{"compound": "Fe2Pt5Zn", "space_group": "#139", "system": "magnetic ordering: ferromagnetic", "method": "r2SCAN+rVV10", "cell volume per atom [Å3/atom]": 14}
{"compound": "PbAs4Se7", "space_group": "P-3m1", "method": "r2SCAN+rVV10", "mass per unit volume [g/cm^3]": 6.142, "average nearest-neighbour interatomic distance [angstrom]": 2.710, "cell length a [angstrom]": 3.851, "cell parameter along the c axis [angstrom]": 22.31, "average distance from the Pb site to its 6 nearest neighbors [angstrom]": 3.001}
{"compound": "BaGe7P12", "space_group": "#148", "system": "biaxially strained by +2% in the (0001) plane", "method": "r²SCAN", "total energy per atom referenced to zero strain [meV atom⁻¹]": 6.415, "mean in-plane stress σ_∥ (positive = tensile) [GPa]": 2.356}
{"compound": "MgAs4Se8", "space_group": "C2/m", "method": "rev-vdW-DF2", "remark": "doubtful: the cells may differ in a second way, such as a distortion that only some of them made, so their differences needn't come from the stated change", "N(E) within ~0.4 eV of E_F [states/eV per atom]": 0.366}
{"compound": "AgCd2AlSe4", "space_group": "Cm", "method": "PET-OMat-S (machine-learned potential)", "remark": "without LO-TO splitting", "maximum zone-center phonon frequency (no LO-TO splitting) [cm^-1]": 357}
{"compound": "TaTiW2", "space_group": "P42/mmc", "method": "PET-OMat-S (machine-learned potential)", "polycrystalline shear wave velocity [km/s]": 1.566, "θ_D^el [K]": 207.4}
{"compound": "ZnBi2O4", "space_group": "#12", "method": "MACE-MPA-0 (machine-learned potential)", "lowest q = 0 optical phonon frequency ν_opt (minus sign if imaginary) [cm^-1]": -83.88}
{"compound": "BaHfSn2O6", "space_group": "#99", "method": "PBEsol+U", "remark": "doubtful", "hole eff. mass (directional harmonic avg.) [m₀]": 1.742}
{"compound": "Co5Ir", "space_group": "#123", "system": "biaxially strained by -1.5% in the (001) plane", "method": "r²SCAN", "total magnetic moment per atom [Bohr magnetons per atom]": 1.7}
{"compound": "HfSn2SiO8", "space_group": "Pmm2", "method": "r²SCAN", "enthalpy of formation [eV per atom]": -2.5}
{"compound": "MgPd2O3", "space_group": "#12", "method": "GGA-PBEsol", "enthalpy of formation [eV per atom]": -1.1}
{"compound": "FeNi2B", "space_group": "Pnma", "system": "+1.5% biaxial strain in the (001) plane, other dimensions held", "method": "TM", "N(E) within ~0.4 eV of E_F [states/eV per atom]": 0.708, "spin polarization near the Fermi level [%]": -45.30, "highest spin magnetic moment among all atomic sites [μB]": 2.497}
{"compound": "C6H10Cl4N4Pt", "space_group": "P-1", "system": "at 6 GPa", "method": "r2SCAN+D3(BJ)", "cell volume per atom [Å3/atom]": 10, "experiment": "C6H10Cl4N4Pt (P-1) at ambient pressure: volume 12.15 Å³/atom (293 K, diffraction)"}
{"compound": "MgPd5Cd2", "space_group": "#139", "method": "HISS", "N(E) within ~0.2 eV of E_F [states/eV per atom]": 0.181}
{"compound": "WMo2Ni2", "space_group": "#107", "system": "-1.6% axial strain in the [001] direction", "method": "WC", "theoretical band gap [eV]": 0.0}
{"compound": "AgH2OCl", "space_group": "Pmma", "system": "+2% biaxial strain in the (001) plane", "method": "PET-MAD-S 1.6 (machine-learned potential)", "cell volume per atom [Å3/atom]": 14}
{"compound": "MgCuSTe", "space_group": "#123", "system": "1.5 GPa", "method": "r²SCAN", "cell length a [angstrom]": 3.710, "cell parameter along the c axis [angstrom]": 5.664, "mass per unit volume [g/cm^3]": 5.273, "average nearest-neighbour interatomic distance [angstrom]": 2.623, "shortest center-to-vertex distance in the Mg coordination polyhedron [angstrom]": 2.623, "maximum first-shell Mg–neighbour separation r_max [angstrom]": 2.832}
{"compound": "ScAgSnS4", "space_group": "#74", "method": "HSE06", "cell length a [angstrom]": 7.595, "lattice parameter b [angstrom]": 7.626, "cell parameter along the c axis [angstrom]": 10.78, "mass per unit volume [g/cm^3]": 4.252, "average nearest-neighbour interatomic distance [angstrom]": 2.534}
{"compound": "Ir6Al5Si", "space_group": "#65", "method": "SevenNet-l3i5 (machine-learned potential)", "lowest q = 0 optical phonon frequency ν_opt (minus sign if imaginary) [cm^-1]": 34.41}
{"compound": "Co4NiAl3", "space_group": "#99", "method": "PET-OMat-S (machine-learned potential)", "bulk modulus B [GPa]": 155}
{"compound": "VCo3", "space_group": "#194", "system": "biaxially strained by -1% in the (10-10) plane", "method": "r²SCAN", "cell parameter along the c axis [angstrom]": 11.88, "mass per unit volume [g/cm^3]": 9.130, "average nearest-neighbour interatomic distance [angstrom]": 2.409, "shortest center-to-vertex distance in the V coordination polyhedron [angstrom]": 2.407, "maximum first-shell V–neighbour separation r_max [angstrom]": 2.484, "strain perpendicular to the (10-10) plane [%]": 0.637, "experiment": "unstrained VCo3 (P63/mmc): a = 5.032, c = 12.27 Å (diffraction)"}
{"compound": "VSb3Se8", "space_group": "R-3m", "method": "LDA", "remark": "doubtful: it includes the strain energy of another functional's geometry", "enthalpy of formation [eV per atom]": -0.3}
{"compound": "Ag4CuCl5", "space_group": "#160", "system": "biaxially strained by +0.8% in the (0001) plane", "method": "GGA-PBEsol", "remark": "doubtful: the gap is so narrow that the bands may be inverted", "hole eff. mass (directional harmonic avg.) [m₀]": 1.054}
{"compound": "Cu2CdSiO4", "space_group": "#40", "method": "r²SCAN", "theoretical band gap [eV]": 0.0}